Volume, by material and method

Ag3B5O9 (P212121). Calculations give 10.27 Å³/atom with r2SCAN meta-GGA and 10.57 Å³/atom with HSE06 hybrid DFT. In the lab it is 10.33 Å³/atom (293 K, diffraction).

β-YSF. Calculations give 19.28 Å³/atom with DFT (PBEsol), 18.77 Å³/atom with DFT-LDA and 20.05 Å³/atom with DFT (PBE). Experiment gives 19.75 Å³/atom (diffraction).

hydrazine borane (BN2H7). Calculations give 7.27 Å³/atom with r2SCAN+rVV10. In the lab it is 7.82 Å³/atom (95 K, diffraction).

C8H7NO6 (P21/m). Calculations give 9.27 Å³/atom with r2SCAN+rVV10. In the lab it is 9.98 Å³/atom (293 K, diffraction).

Mo3S7Cl4 (P21/c). Calculations give 23.6 Å³/atom with r2SCAN+rVV10. Experiment gives 23.80 Å³/atom (diffraction).

RbGd3F10 (P63mc). Calculations give 14.63 Å³/atom with r2SCAN meta-GGA. Experiment gives 14.73 Å³/atom (293 K, diffraction).

pyrite-type MgTe2 (Pa-3). Calculations give 29.89 Å³/atom with DFT (PBE), 28.58 Å³/atom with DFT (PBEsol) and 29.28 Å³/atom with HSE06 hybrid DFT. Measurements give 28.89 Å³/atom (diffraction).

monoclinic Mg4Zn7. Calculations give 16.26 Å³/atom with r2SCAN meta-GGA. Experiment gives 17.24 Å³/atom (diffraction).

CHN5O2 (P21). Calculations give 10.64 Å³/atom with r2SCAN+rVV10. Measurements give 11.18 Å³/atom (123 K, diffraction).

K2Ta3Cl9 (C2/m). Calculations give 24.7 Å³/atom with r2SCAN+rVV10, 25.97 Å³/atom with r2SCAN meta-GGA and 24.98 Å³/atom with rev-vdW-DF2. In the lab it is 25.31 Å³/atom (293 K, diffraction).

C3H9F5OSiTe (P21/c). Calculations give 10.86 Å³/atom with r2SCAN+rVV10. In the lab it is 11.71 Å³/atom (100 K, diffraction).

Ag4O2N2S (Pna21). Calculations give 15.06 Å³/atom with r2SCANh and 15.04 Å³/atom with r2SCAN meta-GGA. In the lab it is 14.97 Å³/atom (diffraction).